First-principles data

[r²SCAN+U] Ho13Cr5Sb6O42 in P-1: formation energy from the elements = -3.06 eV/atom
[r²SCAN+rVV10] Pd4Mg4LiGeSb3 in Pmm2, #25: formation energy from the elements = -0.56 eV/atom
[r²SCAN+rVV10] PtBaSb in P-6m2, #187: formation energy from the elements = -1.07 eV/atom
[r2SCAN meta-GGA] WRe2Al in Fm-3m: formation energy from the elements = -0.18 eV/atom
[r2SCAN meta-GGA] MgSc2B6 in P6/mmm, #191: formation energy from the elements = -0.67 eV/atom
[r2SCAN meta-GGA] HfScN2 in R-3m, #166: formation energy from the elements = -2.11 eV/atom
[r²SCAN+rVV10] Lu2PSe in P6_3/mmc, #194: formation energy from the elements = -1.93 eV/atom
[r2SCAN meta-GGA] Be3V2O8 in C2: formation energy from the elements = -2.60 eV/atom
[r2SCAN meta-GGA] ScTi2VN2 in Amm2: formation energy from the elements = -1.29 eV/atom
[r²SCAN+rVV10] Cu2K3SiAs3 in P-62m, #189: formation energy from the elements = -0.43 eV/atom
[r2SCAN meta-GGA] TaLaO4 in P2_1/c, #14: formation energy from the elements = -3.52 eV/atom
[r2SCAN meta-GGA] Ru3VC in Pm-3m, #221: formation energy from the elements = 0.06 eV/atom
[DFT (PBEsol)] ThInY2N2 in P6_3/mmc, #194: formation energy from the elements = -1.34 eV/atom
[r2SCAN meta-GGA] Mo5C2 in C2/c, #15: formation energy from the elements = -0.06 eV/atom
[r2SCAN meta-GGA] RhRuLaB2 in F222, #22: formation energy from the elements = -0.72 eV/atom
[r2SCAN meta-GGA] SrAlSn in P-3m1: formation energy from the elements = -0.49 eV/atom
[r²SCAN+U] Ni4BaO8 in P-3m1, #164: formation energy from the elements = -1.22 eV/atom
[HSE06 hybrid DFT] ordered Cd0.5Zn0.5Te in R3m, #160: formation energy from the elements = -0.59 eV/atom
[r²SCANh] Ti4HgCa3O12 in P4_22_12, #94: formation energy from the elements = -3.13 eV/atom
[r2SCAN meta-GGA] orthorhombic Sr2Si in Pnma, #62: formation energy from the elements = -0.46 eV/atom; vs expt.: formation enthalpy = -119.1 kJ/mol (powder, 298 K, Knudsen effusion mass spectrometry and weight loss)
[r2SCAN meta-GGA] TiSmN2 in Pmmn, #59: formation energy from the elements = -1.75 eV/atom
[r²SCAN+rVV10] Na2SnBi3 in Pmn21: formation energy from the elements = -0.18 eV/atom
[r2SCAN meta-GGA] Pr(SH)2Br in P21/m: formation energy from the elements = -1.27 eV/atom
[r²SCAN+rVV10] BiGe2O6 in P-31m, no spin: formation energy from the elements = -1.64 eV/atom